Computed values

monoclinic Cd<sub>6</sub>Se<sub>5</sub>Te (Cm), (010)-plane biaxial strain: +1.5% / DFT-r2SCAN / computed E<sub>gap</sub>: 0.67 eV
10H-ZnS (P63mc), +1% biaxial strain in the (0001) plane / Stillinger-Weber (force field) / volume: 19.9 Å³/atom [measured: unstrained ZnS (10-layer polytype, P63mc): volume = 19.76 Å³/atom (diffraction)]
orthorhombic dinickel germanide (Ni<sub>2</sub>Ge) (Pnma) / LDA (VWN) / computed E<sub>gap</sub>: 0.00 eV
orthorhombic ordered Rb<sub>0.5</sub>K<sub>0.5</sub>CuO<sub>2</sub> (Amm2), (001)-plane biaxial strain: +0.8% / MACE-MPA-0+D3(BJ) (machine-learned potential) (remark: doubtful: it relaxed to a cell whose proportions differ from the given one's by over 8%) / strain energy E<sub>s</sub>: 0.666 meV atom⁻¹ / avg. in-plane stress (+ = tension): 0.733 GPa
orthorhombic MgHf<sub>2</sub>O<sub>5</sub> (Cmcm) / WC (remark: doubtful: it includes the strain energy of another functional's geometry) / E<sub>form</sub>: -3.32 eV atom⁻¹
tetragonal Sr<sub>2</sub>H<sub>2</sub>ClBr (P4mm), +4.5% shear deformation between [110] and [001] / DFT-PBEsol (remark: without LO-TO splitting) / highest optical phonon frequency at Γ: 944 cm^-1
tetragonal germanium dioxide, at 12 gigapascals / GLLB-SC / computed E<sub>gap</sub>: 4.49 eV [measured: GeO2 (rutile, P42/mnm) at ambient pressure: band gap = 4.68 eV]
Mg2PBr (R3m) / DFT (LDA) / G<sub>VRH</sub>: 10.68 GPa / VRH-averaged elastic modulus E: 28.96 GPa / elastic stiffness constant C<sub>11</sub>: 68.78 GPa / elastic stiffness constant C<sub>12</sub>: 40.47 GPa / elastic stiffness constant C<sub>13</sub>: 16.80 GPa
trigonal Ag<sub>3</sub>Mn<sub>2</sub>FeO<sub>6</sub> (P-3m1) / PBE+U / largest local magnetic moment (spin contribution): 4.310 Bohr magnetons
rhombohedral CdPbPSb (R3m) / DFT-PBE (remark: doubtful: it includes the strain energy of another functional's geometry) / E<sub>form</sub>: 0.17 eV atom⁻¹
hexagonal GaBNP (P-6m2), +2.4% [11-20] uniaxial strain / HSE06@PBE / computed E<sub>gap</sub>: 0.63 eV
Ni3Ga2Sb2 (C2/m), -1.5% uniaxial strain along [100] / DFT-PBE / volume: 17.1 Å³/atom